First-principles data

crystal; symmetry; case; functional; result; experiment
HgFe(SCN)4; I-4; -; DFT (r2SCAN); volume per atom 20.3 A^3/atom; -
LaI2; I4/mmm; -; r²SCAN+rVV10; E_form -1.65 eV atom⁻¹; -
3R-MoSeS; R3m; -; hybrid DFT (HSE06); calculated band gap 1.40 eV; MoSeS (P3m1): optical gap = 1.78 eV (film, 1 layer, 0 K, photoluminescence of the neutral exciton)
Ag3TaS4; I-43m; -; DFT (r2SCAN); "mass density 6.63 g cm⁻³; energy above the lowest-energy combination of other phases 128 meV/atom; cohesive energy Ec 4.00 eV atom⁻¹"; -
ZrOTe; P213; -; r²SCAN+rVV10; volume per atom 18.5 A^3/atom; -
LaF3; P63/m; -; hybrid DFT (HSE06); calculated band gap 9.79 eV; LaF3 (P-3c1): band gap = 10.0 eV (approximate value)
Cs2Cu2ZrTe4; P42/mcm; no spin; DFT-PBE; "mass density 5.26 g cm⁻³; cohesive energy Ec 3.47 eV atom⁻¹"; -
DyMoB4; Pbam; -; DFT (r2SCAN); E_form -0.69 eV atom⁻¹; -
CdAlBiTe; R3m; -; DFT (r2SCAN); calculated band gap 0.38 eV; -
CdP2; Pna21; -; DFT (r2SCAN); "mass density 4.13 g cm⁻³; energy above the lowest-energy combination of other phases -45 meV/atom; cohesive energy Ec 2.82 eV atom⁻¹"; density = 4.19 g/cm³ (α, single crystal, directly measured density)
Li2ZnO2; Fdd2; -; DFT (r2SCAN); "mass density 3.79 g cm⁻³; energy above the lowest-energy combination of other phases 40 meV/atom; cohesive energy Ec 3.89 eV atom⁻¹"; -
CuO; P42/m; -; DFT-PBE; "mass density 6.35 g cm⁻³; energy above the lowest-energy combination of other phases 61 meV/atom; cohesive energy Ec 3.83 eV atom⁻¹; N(EF) 0.59 per eV per atom"; "CuO (C2/c): cohesive energy = 741 kJ/mol (heats of formation); CuO (tenorite, C2/c): density = 6.4 g/cm³"
Cs2RbBiF6; R3; -; DFT-PBEsol; total magnetic moment per atom 0.00 μB/atom; -
Cu2MgO4; P-1; -; DFT (r2SCAN); volume per atom 11.2 A^3/atom; -
MgAu2Sn3Bi3; R3m; -; DFT (r2SCAN); "shear modulus of elasticity 8 GPa; Young's modulus of elasticity 22 GPa"; -
MgHfO3; R3c; -; vdW-DF-cx; total magnetic moment per atom 0.00 μB/atom; -
MnFeF5; C2; -; r²SCAN+U; volume per atom 12.5 A^3/atom; -
K2Na2Au3; P6/mmm; -; DFT-PBE; E_form -0.20 eV atom⁻¹; -
TaZnCN; P63mc; -; r²SCAN+rVV10; total magnetic moment per atom 0.00 μB/atom; -
Na3AuTe; P4/nmm; -; hybrid DFT (HSE06); calculated band gap 0.00 eV; -
LiVI3; R-3; -; r²SCAN+rVV10; total magnetic moment per atom 0.60 μB/atom; -
Cs4PdTe2; R-3m; -; r²SCAN+rVV10; "mass density 4.44 g cm⁻³; energy above the lowest-energy combination of other phases 85 meV/atom; cohesive energy Ec 2.79 eV atom⁻¹"; -
Tl2GeTe3; Pnma; -; r²SCAN+rVV10; bulk modulus K 23 GPa; -
CeAl4; I4/mmm; -; DFT (r2SCAN); total magnetic moment per atom 0.20 μB/atom; -